Computed values

MoO3-II in P21/m was studied in GLLB-SC (remark: doubtful), where its average electron effective mass equals 1.06 mₑ. Within GGA-PBEsol, the (100) facet of titanium orthosilicate in Pmn2₁ (7.0 Å film) is found to have an E_vac − E_VBM of 5.91 eV. Within HSE06@PBE, the (100) facet of Sr₂ZrSnO₆ in I4/m (5.8 Å film) is found to have a theoretical band gap of 4.53 eV. The (001) facet of ordered Ge₀.₅Si₀.₅O₂ in P2₁/c (7.1 Å film) was studied in SevenNet-0 (machine-learned potential), where its surface energy per unit area equals 1.31 J/m^2. A neutral O monovacancy (site 1 of 2) in AlInGa₂O₆ in R3 (40-atom cell) was studied in r²SCAN, where its average displacement of first-nearest-neighbor atoms away from the defect site equals -0.084 Å and its largest host-atom relaxation distance equals 0.477 Å. Within DFT-LDA, a 2D sheet of GeBiSbTe₄ in R3m (1 layer) is found to have an electron affinity χ of 4.47 eV. vacancy-ordered double perovskite cesium hexabromostannate in Fm3̄m was studied in r²SCAN, where its ΔEf equals -1.57 eV per atom. Within DFT-LDA, the (001) surface of CoCu2 in I4/mmm (22.0 Å film) is found to have a WF of 4.99 eV. Na₄MgCdCl₈ in P2/m was studied in PW91 (remark: doubtful: it includes the strain energy of another functional's geometry), where its ΔE_mix vs. Pbam Na₂CdCl₄ and Pbam Na₂MgCl₄ equals 1.275 meV/atom. A Se substitutional on P in ordered AlAs₀.₅P₀.₅ in P4̄m2 (1 in 8) was studied in PBE+D3(BJ) (remark: doubtful: it includes the strain energy of another functional's geometry), where its energy of substitution equals 0.61 eV. Within GGA-PBE, the (112̄0) facet of ordered InP₀.₅Sb₀.₅ in R3m (8.9 Å film) is found to have an E_vac − E_VBM of 4.84 eV. Within mBJ, a neutral Ge-on-Ti antisite (site 2 of 2) in GeTi₂VO₈ in Cmm2 (24-atom cell) is found to have a net spin magnetization integrated over the cell of 2 μB and a largest on-site spin moment of 0.884 μB. A neutral Cl monovacancy (6-fold site) in Suzuki-type Li₆MgCl₈ (30-atom cell, from the pure elements) was studied in GGA-PBE (remark: doubtful: it includes the strain energy of another functional's geometry), where its formation energy equals 4.50 eV. A thin film exposing the (0001) face of titanium (about 9 Å thick, with Ag for the outermost Ti) was studied in WC, where its WF equals 3.93 eV. A neutral Se monovacancy (site 1 of 3) in a sheet of ordered MoSe₁.₇₅S₀.₂₅ (36-atom cell) was studied in HSE (remark: doubtful), where its electron affinity χ equals 4.11 eV. A neutral Sb monovacancy (site 1 of 5) in ordered Ga₀.₆In₀.₄Sb in R3m (30-atom cell, from the pure elements) was studied in r²SCAN (remark: doubtful: it includes the strain energy of another functional's geometry), where its formation energy equals 2.10 eV. The (112̄0) facet of In₃AsSb₂ in P3̄m1 (4.1 Å film) was studied in PBEsol+D3(BJ), where its WF equals 4.13 eV. Within GGA-PBE, Bi substituting for Nb in delta′-NbN in P63/mmc (1 in 18) is found to have an energy of substitution of 6.35 eV. Within GGA-PBEsol, the (100) facet of insoluble anhydrite (calcium sulfate) (10.5 Å film) is found to have a theoretical min. direct gap of 5.800 eV. A Ge substitutional on Al in ordered Ga₀.₅Al₀.₅P in R3m (1 in 7) was studied in DFT-LDA (remark: doubtful: it includes the strain energy of another functional's geometry), where its energy of substitution equals 2.15 eV. Experiment gives La3InN (Pm-3m) a volume of 26.96 Å³/atom (diffraction). Within MACE-MPA-0 (machine-learned potential), antiperovskite La₃InN is found to have a mean atomic volume of 26.8 Å3/atom. Within GGA-PBEsol, YSc₃Si₆N₈O₆ in Cm is found to have a ΔEf of -2.11 eV per atom. CaZnCd₂O₄ in P4̄2m was studied in GGA-PBE, where its average electron effective mass equals 0.22 mₑ. HfZrTiS₆ in R3 was studied in GLLB-SC, where its directionally averaged hole effective mass (harmonic mean) equals 0.769 mₑ. A thin film exposing the (110) face of HfSnS₄ (about 8 Å thick ({100} on the underlying cubic axes)) was studied in GGA-PBE, where its electron affinity χ equals 5.34 eV. A 2D sheet of HfSTe was studied in r²SCAN, where its WF equals 4.97 eV. A neutral Mo vacancy (site 1 of 3) in TiMo7N8 in P3m1 (32-atom cell, from the pure elements) was studied in r²SCAN, where its formation energy equals 1.17 eV. The (112̄0) facet of CdHgSSe in R3m (4.2 Å film) was studied in PBE+D3, where its electron affinity χ equals 3.94 eV. Within GGA-PBE, a Sn substitutional on Ga in ordered In₀.₅Ga₀.₅Te in R3̄m (1 in 7) is found to have a N(E) within ~0.4 eV of EF of 0.422 states/eV per atom. Within GGA-PBEsol, the (110) facet of L10 iron platinum (9.5 Å film) is found to have a magnetic moment per atom of 1.70 Bohr magnetons per atom. NiAsSe in P213 was studied in GGA-PBE, where its ΔEf equals -0.29 eV per atom. When MoTe2 (P63/mmc) is measured, the volume is 24.96 Å³/atom (diffraction). 3R-molybdenum ditelluride was studied in rev-vdW-DF2, where its mean atomic volume equals 25.5 Å3/atom.